formula & space group & system & theory & remark & result & experiment \\
\hline
RuCo2PtSi4 & R-3m & - & r²SCAN & - & calculated electronic band gap 0.00 eV & - \\
TiMoN2 & P-3m1 & - & GGA-PBE & - & mean magnitude of the group velocity on the Fermi surface 3.620 10⁵ m/s & - \\
HfTiB2 & Pmc21 & +1% uniaxial strain along [100] & PET-MAD-S 1.6 (machine-learned potential) & - & strain-induced change in total energy 1.453 meV per atom; uniaxial normal stress (compression negative) 3.965 GPa & - \\
cattierite (cobalt disulfide) & - & antiferromagnetic order between adjacent (001) planes & GGA-PBEsol & - & theoretical density 5.242 g/cm^3; average nearest-neighbor distance ⟨dNN⟩ 2.232 Å & CoS2 (Pa-3): density 4.732 g/cm³ \\
cubic Co (cobalt) & Fm-3m & - & r²SCAN & - & net spin moment 1.82 μ_B/atom & saturation moment per atom 1.7 μB (close-packed cubic) \\
orthorhombic VTi3Si4 & Pmmm & uniaxial strain ε = -1.2% along [100] & GGA-PBEsol & - & DOS near EF (about ±0.2 eV) 0.602 states/eV per atom; uniaxial normal stress (compression negative) -1.913 GPa & - \\
GaTe & - & sheet, on the lattice of GaSe & HSE & - & calculated min. direct gap 3.115 eV & - \\
rhombohedral LiOsO3 (lithium osmate) & R-3c & - & PET-OMAD-S (machine-learned potential) & - & volume per atom 9.7 Å³/atom & - \\
orthorhombic Fe2Ca5Ge2 & Pbam & - & GGA-PBE & - & largest on-site spin moment 2.250 μ_B & - \\
MoWS4 & - & atomically thin sheet, biaxial strain ε∥ = +1% & LDA & - & calculated min. direct gap 1.771 eV & - \\
MoSe2 (molybdenum diselenide) & - & atomically thin sheet, uniaxial strain of +0.5% in the sheet plane, transverse to the shortest primitive vector & HSE & - & calculated min. direct gap 2.039 eV & - \\
NbZrN2 & P3m1 & +1.5% shear strain between [0001] and [1-100] & r²SCAN+rVV10 & - & DOS near EF (about ±0.2 eV) 0.655 states/eV per atom; mean magnitude of the group velocity on the Fermi surface 3.046 10⁵ m/s & - \\
orthorhombic GeSiO3 & Amm2 & - & GGA-PBE & - & volume per atom 12.2 Å³/atom & - \\
Sn3Ge3As8 & R3 & -3% uniaxial strain along [0001], other dimensions held & GGA-PBE & - & average nearest-neighbor distance ⟨dNN⟩ 2.535 Å; smallest first-neighbour distance of germanium 2.479 Å; longest Ge–neighbour distance in the first coordination sphere 2.537 Å & - \\
chalcopyrite MgSiN2 & I-42d & - & HSE06@PBE & - & calculated electronic band gap 4.79 eV & MgSiN2 (Pna21): band gap 5.6 eV (X-ray emission and absorption) \\
hexagonal BiCd2 & P6/mmm & - & LDA & - & mean magnitude of the group velocity on the Fermi surface 8.311 10⁵ m/s & - \\
4H-silicon carbide & P6_3mc & applied [11-20]–[1-100] shear of +3.6% & GGA-PBEsol & without LO-TO splitting & ω_max(Γ) 906 1/cm & unstrained SiC (3-layer polytype, F-43m): highest zone-centre phonon 795 cm⁻¹ (Raman) \\
rhombohedral Sb2Se2Te & R-3m & ε = -1.5% along [1-100], all other strain components zero & LDA & doubtful: the gap is so narrow that the bands may be crossed or inverted & calculated min. direct gap 0.031 eV & - \\
tetragonal In8Pd2AuAg & P422 & - & GGA-PBEsol & doubtful & DOS near EF (about ±0.4 eV) 0.374 states/eV per atom & - \\
monoclinic SnCuIn3 & Cm & - & GGA-PBEsol & - & cell parameter a 5.984 Å; b-axis length 3.302 Å; lattice parameter c 11.79 Å; theoretical density 7.692 g/cm^3; average nearest-neighbor distance ⟨dNN⟩ 2.877 Å; conventional-cell β 102.6 ° & - \\
Sb2S3 (antimony trisulfide) & - & atomically thin sheet & LDA & - & harmonic average of the effective mass of holes over crystal directions 2.112 mₑ & - \\
hexagonal ZrN (zirconium nitride) & P6_3/mmc & NiAs-type starting geometry & MACE-MPA-0 (machine-learned potential) & - & ΔHf -1.41 eV/atom & ZrN (Fm-3m): formation enthalpy -87 kcal/mol (298 K) \\
tetragonal TiPbSr2O6 & P4/mmm & - & GGA-PBEsol & - & electron effective mass 0.21 mₑ & - \\
cubic Zn2Ta & Fd-3m & - & GGA-PBE & - & DOS near EF (about ±0.2 eV) 0.408 states/eV per atom & - \\
chalcopyrite copper indium diselenide & I-42d & - & GGA-PBEsol & - & volume per atom 24.1 Å³/atom & volume 24.26 Å³/atom (diffraction) \\
Ruddlesden-Popper strontium orthostannate & I4/mmm & (001) plane strained biaxially by +0.75% & PET-MAD-S 1.6 (machine-learned potential) & - & strain-induced change in total energy 1.128 meV per atom; mean biaxial stress (tension positive) 1.600 GPa & - \\
tetragonal HfPbSr2O6 & P4/mmm & - & HSE & - & calculated min. direct gap 2.675 eV & - \\
SrTaSbO6 & F-43m & on the lattice of CaTaSbO6 & GGA-PBE & doubtful & harmonic average of the effective mass of holes over crystal directions 1.526 mₑ & - \\
Pb2SnTiO6 & P4/mmm & at 3 GPa & CHGNet 0.3.0 (machine-learned potential) & - & volume per atom 13.1 Å³/atom & - \\
Nb3Ge & Pm-3n & on the lattice of V3Ge & r²SCAN & - & average nearest-neighbor distance ⟨dNN⟩ 2.440 Å; mean Nb-site bond distance (CN = 14) 2.754 Å & - \\
hexagonal Zn5C2Te & P-62m & (0001) plane strained biaxially by -3% & GGA-PBE & - & εzz (z normal to the (0001) plane) 0.830 % & - \\
B1 cerium monotelluride & - & (001) plane strained biaxially by -0.75% & GGA-PBEsol & - & net spin moment 0.42 μ_B/atom & - \\